Computed values

HSE06 predicts that SnSO4 (I41/amd) has a ΔE<sub>f</sub> of -1.32 eV/atom. When SnSO4 (Pnma) is measured, the formation enthalpy is -887 kJ/mol (298.15 K).
r2SCAN+rVV10 gives CoInTe<sub>2</sub> (C2) a ΔE<sub>f</sub> of -0.17 eV/atom.
r2SCAN+U predicts that perovskite praseodymium chromite has a ΔE<sub>f</sub> of -3.13 eV/atom.
r²SCAN gives TaW2Pt2 (P4/mmm) a ΔE<sub>f</sub> of -0.30 eV/atom.
r²SCAN gives Ba<sub>3</sub>Sn<sub>2</sub>RuO<sub>9</sub> (P4/mmm) a ΔE<sub>f</sub> of -2.30 eV/atom.
r²SCAN predicts that B2 TiFe has a ΔE<sub>f</sub> of -0.23 eV/atom. Experimentally, it has a formation enthalpy of -0.233 eV per atom (at 298 K, by solution calorimetry).
PBE0 predicts that Y<sub>2</sub>Be<sub>2</sub>O<sub>5</sub> (P-1) has a ΔE<sub>f</sub> of -3.25 eV/atom.
r²SCAN predicts that Y4HfN5 (C2/m) has a ΔE<sub>f</sub> of -1.98 eV/atom.
r2SCANh gives KCu<sub>3</sub>WS<sub>4</sub> (P2<sub>1</sub>) a ΔE<sub>f</sub> of -0.71 eV/atom.
r²SCAN predicts that Nb<sub>7</sub>Ru<sub>6</sub>B<sub>8</sub> (Immm) has a ΔE<sub>f</sub> of -0.50 eV/atom.
rev-vdW-DF2 predicts that GeAs<sub>2</sub>Te<sub>4</sub> (Pmn2<sub>1</sub>) has a ΔE<sub>f</sub> of -0.03 eV/atom.
r²SCAN predicts that Pt<sub>2</sub>B (R3m) has a ΔE<sub>f</sub> of -0.21 eV/atom.
r²SCAN gives La3Y2Hf5N10 (R-3m) a ΔE<sub>f</sub> of -1.87 eV/atom.
r²SCAN predicts that Cs<sub>4</sub>KVWO<sub>4</sub>F<sub>8</sub> (Pmm2) has a ΔE<sub>f</sub> of -2.90 eV/atom.
r²SCAN predicts that K<sub>5</sub>Na<sub>24</sub> (P-3m1) has a ΔE<sub>f</sub> of 0.02 eV/atom.
r²SCAN predicts that Mo<sub>2</sub>GaB<sub>2</sub> (I-4m2) has a ΔE<sub>f</sub> of -0.39 eV/atom.
r²SCAN gives Ni<sub>5</sub>B<sub>3</sub> (I4/mcm) a ΔE<sub>f</sub> of -0.25 eV/atom.
r²SCAN predicts that Ni<sub>26</sub>Pt<sub>5</sub>AuGe<sub>29</sub>Si<sub>2</sub>B (Pm) has a ΔE<sub>f</sub> of -0.27 eV/atom.
r2SCAN+rVV10 gives HfGe<sub>2</sub>MoTe<sub>3</sub>O<sub>2</sub>F<sub>16</sub> (C2) a ΔE<sub>f</sub> of -2.55 eV/atom.
r²SCAN predicts that CaHf<sub>3</sub>O<sub>7</sub> (R-3m) has a ΔE<sub>f</sub> of -3.60 eV/atom.
r2SCAN+rVV10 gives Ni<sub>2</sub>As<sub>2</sub>O<sub>7</sub> (nickel pyroarsenate) (P-3) a ΔE<sub>f</sub> of -1.22 eV/atom.
r2SCAN+rVV10 gives La<sub>9</sub>C<sub>48</sub>O<sub>8</sub> (P-3m1) a ΔE<sub>f</sub> of -0.75 eV/atom.
r²SCAN gives Fe<sub>2</sub>GaAlB<sub>2</sub> (Pmm2) a ΔE<sub>f</sub> of -0.14 eV/atom.
HSE06+D3 predicts that In<sub>2</sub>(NH<sub>2</sub>)S<sub>2</sub>F (C2/m) has a ΔE<sub>f</sub> of -0.83 eV/atom.
r²SCAN predicts that Ba<sub>7</sub>LaCo<sub>3</sub>FeMo<sub>4</sub>O<sub>24</sub> (R3m) has a ΔE<sub>f</sub> of -2.56 eV/atom.
r²SCAN predicts that W<sub>2</sub>Ge<sub>3</sub>Si (P4mm) has a ΔE<sub>f</sub> of 0.03 eV/atom.
r2SCAN+D4 gives SbSe (R-3m) a ΔE<sub>f</sub> of -0.13 eV/atom.
vdW-DF-cx predicts that LaTe<sub>3</sub> (lanthanum tritelluride) (P2<sub>1</sub>/m) has a ΔE<sub>f</sub> of -0.89 eV/atom.
r²SCAN predicts that Ta<sub>3</sub>Sn (P4/nmm) has a ΔE<sub>f</sub> of 0.05 eV/atom.
r2SCAN+rVV10 gives Zr<sub>7</sub>Te<sub>6</sub> (Immm) a ΔE<sub>f</sub> of -0.95 eV/atom.
r²SCAN predicts that NaCu<sub>2</sub>Ta<sub>4</sub>O<sub>12</sub> (Pmmn) has a ΔE<sub>f</sub> of -2.56 eV/atom.
r²SCAN gives Ti<sub>2</sub>Ir<sub>3</sub>O<sub>10</sub> (Cmmm) a ΔE<sub>f</sub> of -1.87 eV/atom.